Simulation summary

Within r²SCAN, AlKSe₂ [I4/mcm] is found to have a shear modulus of 18 GPa and a Young's modulus of 45 GPa.
Within r2SCAN+rVV10, ZnSnAs2 [R3m] is found to have a bulk modulus of 62 GPa.
Within r²SCAN, P₂SrZr [R-3m] is found to have an energy of formation of -1.4 eV/atom.
Fe₇Ni₂ [P-3m1] was studied in r²SCAN, where its bulk modulus equals 186 GPa.
the InTb₅Zn₄(110) surface [P4/mmm] was studied in RPBE, where its adsorption energy of N by RPBE equals -0.95 eV.
Within r2SCAN+rVV10, NaSe₄Tl₃ [P2/c] is found to have a net moment of 0.0 μB/atom.
antimony phosphate [P2₁/m] was studied in r²SCAN, where its electronic permittivity by r2SCAN equals 3.50.
Within r²SCAN, Cs8Hg7TiH8F48 [Cm] is found to have a bulk modulus of 17 GPa.
Within r2SCAN+D4, niobium ditelluride [P6₃/mmc] (remark: the magnetic order is undecided) is found to have a net moment of 0.3 μB/atom.
Within r²SCAN, the (021) surface of CdZn7Te8O32 [C2] is found to have a surface energy of 0.8 J/m2.
La3Pd2Cu3 [P-62m] was studied in r²SCAN, where its density equals 7.76 g/cm³, its energy above competing phases equals 98 meV/atom, its cohesive energy equals 4.37 eV/atom and its states at Fermi level equals 0.55 per eV per atom.
As₂Hg [P-3m1] was studied in r2SCAN+D4, where its density equals 7.09 g/cm³ and its energy above competing phases equals 24 meV/atom.
the Eu₂Ge(001) surface [Pnma] was studied in RPBE, where its adsorption energy of N by RPBE equals -0.61 eV.
The (11-20) surface of CdZn3O4 [P3m1] was studied in r²SCAN, where its surface energy equals 0.9 J/m2.
Within r2SCAN+rVV10, C₄H₆O₃ [P2₁/c] is found to have a net moment of 0.0 μB/atom.
CaMn₇O₁₂ [Im-3] was studied in r²SCAN, where its density equals 5.14 g/cm³, its energy above competing phases equals -8 meV/atom, its cohesive energy equals 5.17 eV/atom and its states at Fermi level equals 0.13 per eV per atom.
Pb8Te [I4/mmm] was studied in r²SCAN, where its volume equals 31 Å³/atom.
Within r²SCAN, the Mg₁₈S₁₈Se₁₇TeZn₁₈(11-20) surface [P3m1] is found to have a surface energy of 0.5 J/m2.
Ni₆S₅ [Cmc2₁] was studied in r²SCAN, where its largest atomic moment equals 0.56 μB, its magnetisation equals 0.00 T, its size of the spin polarisation at Fermi level equals 0.00 % and its lead of parallel spins over the best other order equals -8 meV per magnetic atom.
Within r2SCAN+rVV10, CdHgSSe [Cc] is found to have a bulk modulus of 58 GPa.
HfIrSi [Pnma] was studied in r²SCAN, where its shear modulus equals 124 GPa and its Young's modulus equals 314 GPa.
barium stannate [C2/c] was studied in HSE06, where its calculated least direct gap equals 3.91 eV. Experimentally, BaSnO3 (cubic perovskite, Pm-3m) has a smallest direct gap of 3.57 eV (single crystal, 300 K, STEM-EELS).
Within r²SCAN, Sc6Ni16Si7 [Fm-3m] is found to have a volume of 13 Å³/atom.
BiCe₃Te₂ [P-3m1] was studied in r2SCAN+rVV10, where its elongation of the equilibrium shape equals 1, its flatness of the equilibrium shape equals 1, its mean surface energy of the equilibrium shape equals 0.604 J/m² and its formation energy of a 5 nm particle equals -1.325 eV per atom.